First-principles data

## BiSbSeTe2 (space group #160), 2D slab, number of layers: 2
PBE+D3(BJ) results
average nearest-neighbor distance: 2.980 angstrom
thickness between the outermost atoms: 17.19 angstrom
average interlayer distance d: 9.851 angstrom

## rock-salt RbH (space group Fm-3m), neutral Cu interstitial, 32-atom cell, H-rich
PBEsol results
defect formation enthalpy ΔHf: 1.6 eV

## MgZnSSe (space group #160), (11-20) surface, slab thickness = 8.0 Å
PBE+D3(BJ) results
remark: doubtful: it includes the strain energy of another functional's geometry
specific surface energy: 0.7 J/m2

## ScGaO3 (space group C2/m)
SevenNet-0 (machine-learned potential) results
bulk modulus B: 138 GPa

## Ni7Ag (space group #225), neutral vacancy on the Ni sublattice (next to 2 Ag and 10 Ni), cell size N_atoms = 32
r2SCAN results
average outward breathing displacement of the defect's nearest neighbours: -0.010 angstrom
maximum host-atom displacement Δr_max: 0.160 angstrom

## ordered Mg0.125Zn0.875O (space group #156)
PBEsol results
a-axis lattice constant: 3.238 angstrom
c lattice constant: 20.77 angstrom

## Al6P3SbAs2 (space group #5)
PET-MAD-S 1.6 (machine-learned potential) results
VRH shear modulus G: 40.80 GPa
Hill Young's modulus EH: 102.1 GPa
highest Gamma-point phonon wavenumber of the calculated cell: 399.0 cm-1
ΔH_mix relative to Al2PSb (P-4m2) and Al2PAs (P-4m2): 8.854 meV atom⁻¹

## ScCu2InO4 (space group P-3m1), neutral O vacancy (site 2 of 2), 32-atom cell, from the pure elements
SevenNet-l3i5 (machine-learned potential) results
defect formation enthalpy ΔHf: 4.0 eV

## chalcopyrite silver selenogallate, (110) surface, slab thickness = 4.2 Å
PBE0@PBE results
theoretical min. direct gap: 4.086 eV
experimental value: bulk AgGaSe2 (I-42d): band gap = 1.8 eV

## ordered In1.5Al0.5O3 (space group #146)
PBEsol results
remark: doubtful
hole conductivity effective mass (directional harmonic mean): 2.634 mₑ

## CoNi4Si10 (space group Immm), neutral Si vacancy (next to 1 Co and 3 Ni), 30-atom cell
PBE results
DOS within ~0.4 eV of EF: 0.250 states/eV per atom

## graphite (C) (space group P63/mmc), sheet, 2 layers
MS2 results
remark: doubtful
WF: 4.1 eV
experimental value: C (graphene monolayer, P63/mmc): work function = 4.65 eV (monolayer, ultraviolet photoemission spectroscopy)

## titanium(IV) oxide-II, neutral vacancy on the Ti sublattice, cell size N_atoms = 24
PBEsol results
total spin moment ms of the cell: 4.001 μ_B
max. atomic spin moment ms: 0.539 μ_B

## VMo3N4 (space group #164), biaxially strained by -1% in the (0001) plane
SCAN results
DOS within ~0.4 eV of EF: 0.379 states/eV per atom

## HfTiBN (space group #160)
PBE results
formation energy per atom: -1.1 eV atom⁻¹

## ordered In0.5Ga0.5As (space group #38), neutral Ga on the In site (site 3 of 3), 32-atom cell, chemical potentials of the pure elements
vdW-DF-cx results
remark: doubtful: it includes the strain energy of another functional's geometry
defect formation enthalpy ΔHf: -0.3 eV